Calculated properties

## Ba2ZnH6 [Fm-3m]
LDA results
E_form: -0.54 eV/atom

## Na₂Ti₆O₁₃ (sodium hexatitanate) [C2/m, no. 12]
r²SCAN results
E_form: -3.16 eV/atom
observed: formation enthalpy -6320 kJ/mol, or -3.12 eV/atom (powder, 298.15 K, hydrofluoric acid solution calorimetry)